With DD-r2SCANH, we obtain for Ca2CdTe2S in Immm a calculated E<sub>g</sub> (direct) of 2.742 eV. With GW (G₀W₀@PBEsol), we obtain for double perovskite WCdBa<sub>2</sub>O<sub>6</sub> a calculated E<sub>g</sub> (direct) of 4.788 eV. Calculations on BiSc<sub>3</sub>SeTe<sub>5</sub> in Cm (biaxially strained by +1% in the (100) plane) with rVV10 yield a calculated E<sub>g</sub> (direct) of 0.662 eV. With GGA-PBEsol, we obtain for FrLuS2 in P63/mmc (on the lattice of FrLuSe2) a calculated E<sub>g</sub> (direct) of 1.946 eV. Calculations on CaLaAgSeTe2 in Cmcm (on the lattice of SrLaAgSeTe2) with HSE yield a calculated E<sub>g</sub> (direct) of 1.811 eV. Calculations on Al<sub>5</sub>InAs<sub>3</sub>Sb<sub>3</sub> in P3m1 (biaxially strained by -1.5% in the (11-20) plane) with TASK yield a calculated E<sub>g</sub> (direct) of 1.540 eV. With r2SCAN+D4, we obtain for Al<sub>3</sub>As<sub>2</sub>Sb in Imm2 (biaxially strained by +3% in the (010) plane) a calculated E<sub>g</sub> (direct) of 1.477 eV. With HSE, we obtain for ZnAgCuSiSTe<sub>3</sub> in P1 (biaxially strained by -0.8% in the (001) plane) a calculated E<sub>g</sub> (direct) of 1.194 eV, an E<sub>strain</sub> of 0.670 meV per atom and an average in-plane stress (tensile positive) of -0.517 GPa. Calculations on Al<sub>3</sub>In<sub>4</sub>P<sub>7</sub> in R3m with SOGGA11 yield a calculated E<sub>g</sub> (direct) of 1.015 eV. With DD-RSH-CAM, we obtain for HgLi<sub>2</sub>SiS<sub>3</sub>Te in Cm a calculated E<sub>g</sub> (direct) of 2.777 eV. Calculations on Al<sub>4</sub>GaInP<sub>2</sub>Sb<sub>4</sub> in Cm with HSE yield a calculated E<sub>g</sub> (direct) of 1.445 eV. In experiments on unstrained SiC (cubic, F-43m), the smallest direct gap is 6.0 eV (300 K). Calculations on 6H-carborundum (biaxially strained by +1% in the (11-20) plane) with DD-RSH-CAM yield a calculated E<sub>g</sub> (direct) of 4.346 eV. Calculations on Mo<sub>2</sub>YLaN<sub>6</sub> in Amm2 (biaxially strained by -2.25% in the (010) plane) with LDA yield a calculated E<sub>g</sub> (direct) of 0.803 eV. As measured, unstrained BeTe (F-43m) has a smallest direct gap of 4.1 eV (298 K). Calculations on beryllium telluride in F-43m (uniaxially strained by -0.5% along [001]) with HSE yield a calculated E<sub>g</sub> (direct) of 4.465 eV. Calculations on In<sub>4</sub>ScN<sub>5</sub> in I4/m with MN12-SX yield a calculated E<sub>g</sub> (direct) of 1.879 eV. Experiment gives unstrained Ti3La4O12 (R-3) a band gap of 3.9 eV (powder, diffuse reflectance). With AM05+U, we obtain for Ti<sub>3</sub>La<sub>4</sub>O<sub>12</sub> in R-3 (biaxially strained by +2.4% in the (11-20) plane) a calculated E<sub>g</sub> (direct) of 3.264 eV. Experimentally, Bi2Se2Te (alloy, R-3m) at ambient pressure has a band gap of 0.25 eV (ARPES at 10-80 K). With HSE06+D3(BJ), we obtain for skippenite (Bi2Se2Te) in R-3m (at 3 GPa) a calculated E<sub>g</sub> (direct) of 0.941 eV. When MoTe2 (P63/mmc) is measured, the smallest direct gap is 1.06 eV (roughly, as the A exciton's energy, at an unstated temperature, by spectroscopic ellipsometry, on exfoliated multilayer flakes). With vdW-DF-cx, we obtain for alpha-molybdenum(IV) telluride (applied [11-20]–[0001] shear of +3.6%) a calculated E<sub>g</sub> (direct) of 0.993 eV. With HSE, we obtain for TaRb<sub>2</sub>CsPo<sub>4</sub> in I-42m a calculated E<sub>g</sub> (direct) of 1.750 eV. With HISS, we obtain for GaCuSiSe<sub>4</sub> in I-4 a calculated E<sub>g</sub> (direct) of 3.106 eV. With HSE06+D3, we obtain for SiCl<sub>3</sub> in R-3 (at 2 GPa) a calculated E<sub>g</sub> (direct) of 6.442 eV. With MS-B86bl, we obtain for Bi<sub>2</sub>MgSrCs<sub>2</sub> in P-4m2 a calculated E<sub>g</sub> (direct) of 0.799 eV. With HSE, we obtain for Ca<sub>4</sub>SeTe<sub>3</sub> in Cmmm (uniaxially strained by +1.5% along [010]) a calculated E<sub>g</sub> (direct) of 2.365 eV. With HSE, we obtain for HfZnN<sub>2</sub> in I-42d a calculated E<sub>g</sub> (direct) of 3.827 eV.